Crystal & Symmetry & Case & expt. & Theory & Calculated band gap [eV] \\
\hline
ceria (CeO2) & Fm-3m & -4.5% biaxial strain in the (110) plane, other dimensions held & unstrained CeO2 (Fm-3m): band gap = 3.15 eV & r2SCAN meta-GGA & 2.44 \\
ordered Ba$_{0.5}$Ca$_{0.5}$O & P6$_{3}$/mmc, no. 194 & - & - & HSE06 hybrid DFT & 4.28 \\
Cs2LaBiSe4 & P2/m & - & - & vdW-DF-cx & 1.79 \\
Cu$_2$CdGeSe$_2$Te$_2$ & Fmm2 & - & - & optB86b-vdW & 0.00 \\
Mg$_5$CdPt$_4$Au$_2$ & I4/mmm & at 15 GPa & - & HSE06 hybrid DFT & 0.00 \\
Hg$_5$Se$_4$Te & R3m & - & - & TM & 0.00 \\
SrZnO2 & R-3m & -2.4% biaxial strain in the (0001) plane & SrZnO2 (Pnma): band gap = 3.95 eV (nanostructure, optical absorption edge) & r²SCAN+D4 & 2.75 \\
Mg$_2$SiGeO$_6$ & C2/m & - & - & LAK & 4.88 \\